DFT results

1. IrGaGe (F-43m), in the CoGaGe lattice: vdW-DF3-opt2 (remark: without LO-TO splitting) highest zone-center phonon 240 cm⁻¹
2. Rb2AsAgCl6 (Fm-3m), in the Rb2ScAgCl6 lattice: HSE (remark: without LO-TO splitting) highest zone-center phonon 275 cm⁻¹
3. Zn3Se2Te (Imm2), (001) plane strained biaxially by +3%, remaining dimensions unchanged: r²SCAN (remark: without LO-TO splitting) highest zone-center phonon 193 cm⁻¹
4. GaAl3P2As2 (Pmm2), at 6 GPa: GGA-PBEsol (remark: without LO-TO splitting) highest zone-center phonon 467 cm⁻¹
5. Al2SeS (Cm): rev-vdW-DF2 (remark: without LO-TO splitting) highest zone-center phonon 464 cm⁻¹
6. ScTlGeCl6 (P312): r²SCAN (remark: without LO-TO splitting) highest zone-center phonon 292 cm⁻¹
7. AgBS2 (C2/c), (001) biaxial strain, ε = -1%: HSE06+D3 (remark: without LO-TO splitting) highest zone-center phonon 847 cm⁻¹
8. chalcopyrite CdGeAs2 (I-42d), +1.5% uniaxial deformation along [110]: GAM (remark: without LO-TO splitting) highest zone-center phonon 234 cm⁻¹; vs measured: CdGeAs2 (I-42d): highest zone-centre phonon 274 cm⁻¹ (at room temperature, by Raman scattering, on a slice of an ingot)
9. Zn2ZrO4 (Imma): GGA-PBEsol (remark: without LO-TO splitting) highest zone-center phonon 655 cm⁻¹
10. Pb5S4Se (R-3m): r²SCAN (remark: without LO-TO splitting) highest zone-center phonon 233 cm⁻¹
11. LiCuSc2Te4 (I-42m): GGA-PBEsol (remark: without LO-TO splitting) highest zone-center phonon 303 cm⁻¹
12. Mg2YAs2 (P-3m1): r²SCAN (remark: without LO-TO splitting) highest zone-center phonon 289 cm⁻¹
13. CsPbBiCl6 (P312): GGA-PBEsol (remark: without LO-TO splitting) highest zone-center phonon 239 cm⁻¹
14. Ag4SiGeS6 (Cm): GGA-PBEsol (remark: without LO-TO splitting) highest zone-center phonon 550 cm⁻¹
15. Sr3Sc2O6 (I4/mmm), -1.2% biaxial strain in the (001) plane: GGA-PBEsol (remark: without LO-TO splitting) highest zone-center phonon 665 cm⁻¹
16. Al5P2As3 (Imm2): GGA-PBEsol (remark: without LO-TO splitting) highest zone-center phonon 429 cm⁻¹